Computed values

AuLaSb2Zn [P3m1, trigonal]; HSE; elastic constant C33 76.42 GPa; elastic constant C44 23.12 GPa; Poisson's ratio (Hill) 0.276; longitudinal wave velocity of the polycrystalline aggregate 3.570 km/s; vt (polycrystal) 1.987 km/s; Debye characteristic temperature from elastic data 217.1 K
Mg2Ni [I4/mcm, tetragonal]; GGA-PBEsol; theoretical VBM–CBM gap 0.0 eV
iron dioxide [P4_2nm, tetragonal]; mTASK; largest local spin magnetic moment μ_spin 3.414 μB
C2N2S2Zn [P2_1/c, monoclinic]; r2SCAN+D3(BJ); frequency of the lowest Γ-point optical mode (negative values denote imaginary frequencies) 22.81 cm^-1
GeHf2 [I4/mcm, tetragonal], uniaxially strained by +3% along [100]; r²SCAN; Drude ħω_p (rms average over x, y and z) 3.659 eV; orientation-averaged ρλ product 20.37 10⁻¹⁶ Ω m²; E_strained − E_unstrained 11.90 meV/atom; stress along the uniaxial loading direction (positive for tension) 6.531 GPa
AgGaO8Se2 [C2/m, monoclinic]; GGA-PBEsol; formation energy per atom -0.8 eV/atom
BaYF5 [P4/mmm], -2.25% biaxial strain in the (001) plane, other dimensions held; GGA-PBEsol; theoretical VBM–CBM gap 6.7 eV
BKMgO3 [C2/c, monoclinic]; mTASK; conduction-band effective mass 0.57 m_0
InIrRhTi [F-43m, cubic]; r²SCAN; calculated density 12.07 g cm⁻³; average nearest-neighbour interatomic distance 2.734 Å; unit-cell edge length a 6.315 Å; average distance from the Rh site to its 8 nearest neighbors 2.734 Å
S5Te3Ti4 [P3m1, trigonal], uniaxially strained by +1.2% along [11-20]; rVV10 (remark: without LO-TO splitting); highest-frequency Γ mode without LO–TO splitting 340 cm^-1
zinc-blende ZnS [F-43m, cubic], uniaxially strained by -2% along [001]; r2SCAN+D4; frequency of the lowest Γ-point optical mode (negative values denote imaginary frequencies) 278.2 cm^-1; average ε∞ 5.437; directionally averaged long-wavelength refractive index 2.332; refractive index difference ne − no -0.022; vs expt.: unstrained ZnS (cubic, F-43m): electronic permittivity 5.1 (298 K); unstrained ZnS (sphalerite, F-43m): refractive index 2.37 (at 589 nm, mineral); unstrained ZnS (wurtzite, P63mc): size of the birefringence 0.004 (single crystal, at 1400 nm)
chalcopyrite CGSe; GGA-PBEsol; atomic volume 21 Å^3/atom; vs expt.: volume 21.76 Å³/atom (293 K, diffraction)